trigonal Bi4Te2Se (space group P-3m1) by r²SCAN+D4 => density ρ 7.15 g/cm3, ΔE vs. competing phases 47 meV/atom, electronic DOS g(E_F) 0.01 per eV per atom
orthorhombic Sc3O2N (space group Immm) by linear response in r²SCAN => dimensionless e-ph coupling constant 0.424
monoclinic RbTlGeS3 (space group C2/m) by r²SCAN+rVV10 => cell volume per atom 28.3 Å^3/atom
tetragonal Nb4CoSi (space group P4/mcc), (332)-oriented surface, spin-paired calculation by r2SCAN meta-GGA => surface energy per unit area 2.63 J m⁻²
orthorhombic KNa2GaO3 (space group Pnma) by r²SCANh => optical dielectric constant 2.71, lowest optical phonon frequency ω_opt(Γ) 48 1/cm, highest Γ-point phonon frequency including LO–TO splitting 778 1/cm
SrAgGe2 (space group Pnma) by r2SCAN meta-GGA => density ρ 6.13 g/cm3, ΔE vs. competing phases 20 meV/atom, cohesive energy 3.54 eV atom⁻¹, electronic DOS g(E_F) 0.26 per eV per atom
rhombohedral Pb2SeS (space group R-3m) by strained cells' levels (r²SCAN, without spin-orbit coupling) => hole deformation potential 3.7 eV
monoclinic Cu2SiS3 (space group Cc) by Boltzmann equation in r²SCAN => coherence fraction κ_C/(κ_P + κ_C) at 300 K from r2SCAN BTE calculations 3.42 %, κ_L anisotropy (max/min) at 300 K from the r²SCAN phonon BTE 1.20, smallest eigenvalue of the κ_L tensor at 300 K (r2SCAN-BTE) 4.23 W m-1 K-1, r2SCAN BTE mode-averaged phonon linewidth normalized by frequency at 300 K 3.80 %, κ_l,avg at T = 300 K (r²SCAN) 4.54 W m-1 K-1 [experimental value: thermal conductivity = 1.2 W/(m K) (low-temperature allotrope, polycrystal, 298 K)]
orthorhombic ZrGeO4 (space group Cmmm) by HSE06 hybrid DFT => calculated VBM–CBM gap 3.07 eV
HfBeSi (space group P63/mmc) by r²SCAN+rVV10 => calculated VBM–CBM gap 0.00 eV
monoclinic Na2GeSe3 (space group P2_1/c) by HSE06 hybrid DFT => calculated direct band gap 2.66 eV, density ρ 3.59 g/cm3, ΔE vs. competing phases -6 meV/atom [experimental value: band gap = 2.6 eV (absorption edge in optical transmission); Na2GeSe3 (monoclinic, second modification): density = 3.76 g/cm³ (experimental density)]
orthorhombic Sc11Se12 (space group Cmmm) by r²SCAN, from the optical spectrum => Drude plasma frequency 4.01 eV
Mg2C3 (space group C2/m) by r2SCAN meta-GGA => E_form 0.12 eV atom⁻¹ [experimental value: Mg2C3 (Pnnm): formation enthalpy = 79.5 kJ/mol (quoted from the NIST-JANAF tables)]
cubic Sc12Ni6In (space group Im-3) by r2SCAN meta-GGA => shear elastic modulus 37 GPa, modulus of elasticity 96 GPa
CTGS (Ca3Ga3TaSi2O14) by r²SCANh => calculated VBM–CBM gap 5.71 eV
trigonal BiMn2O6 (space group P-31m) by r2SCAN meta-GGA => density ρ 6.89 g/cm3, ΔE vs. competing phases -7 meV/atom, cohesive energy 4.60 eV atom⁻¹, electronic DOS g(E_F) 0.10 per eV per atom
stillwellite-type BaBAsO5 by derived from AMSET without the carriers' screening of phonons (r²SCAN's bands fitted to HSE06's, with spin-orbit coupling), and from the phonons' Boltzmann equation (r²SCAN) => peak n-type ZT at 900 K with the lattice thermal conductivity scaled from 300 K 0.191
tetragonal La2Zr2O5Se2 (space group I4/mmm) by r²SCAN with independent particles and HSE06's gap, where absorption reaches 1 per μm (remark: 0.48 eV above the gap) => photon energy at α = 1 × 10⁴ cm⁻¹ 3.25 eV
monoclinic Mg2CdSe3 (space group Cc) by Boltzmann equation in r²SCAN => κ_L anisotropy (max/min) at 300 K from the r²SCAN phonon BTE 1.17, smallest eigenvalue of the κ_L tensor at 300 K (r2SCAN-BTE) 5.53 W m-1 K-1, r2SCAN BTE mode-averaged phonon linewidth normalized by frequency at 300 K 0.95 %, κ_l,avg at T = 300 K (r²SCAN) 5.9 W m-1 K-1
Ca2YbO3 (space group P-3m1), temperature: 300 by HSE06 hybrid DFT => largest principal value of the lattice thermal conductivity tensor at 300 K (HSE06, phonon BTE) 9.24 W m-1 K-1, HSE06-BTE average κ_lat at 300 K with no isotope scattering 7.97 W m-1 K-1, fractional four-phonon scattering rate Γ_4/Γ_tot of heat-carrying phonons at 300 K from the HSE06 Boltzmann transport equation (BTE) 8.8 %, κ-weighted median phonon MFP (HSE06, BTE, 300 K) 13.5 nm, lattice thermal conductivity κ_a at 300 K (Boltzmann transport, HSE06 hybrid functional) 9.24 W m-1 K-1, lattice thermal conductivity κ_b at 300 K from HSE06 BTE calculations 9.24 W m-1 K-1
CaZnTeS (space group R3m) by r²SCAN+rVV10 => E_form -1.30 eV atom⁻¹
orthorhombic Cu2SiSeS2 (space group Imm2) by B3LYP => calculated VBM–CBM gap 1.58 eV
orthorhombic Ti2CN (space group Imma), wavelength: 633, thickness: 10 by DFT (PBEsol) => lowest principal plasma energy 5.60 eV, middle principal plasma frequency normalised by the highest 0.99, optical reflectivity at a wavelength of 633 nm 29 %, localised surface plasmon Q factor (−ε_1/ε_2) for 633 nm light 0.00, L* colour parameter 64, a* value -2
monoclinic Li3Al2CrO6 (space group C2/m) by Boltzmann equation in r²SCAN+U => proportion of κ_lat due to intermode phonon tunnelling at 300 K (Boltzmann transport, r²SCAN+U) 5.70 %, mean fractional linewidth ⟨Γ/ω⟩ at T = 300 K from the r2SCAN+U phonon Boltzmann equation 1.64 %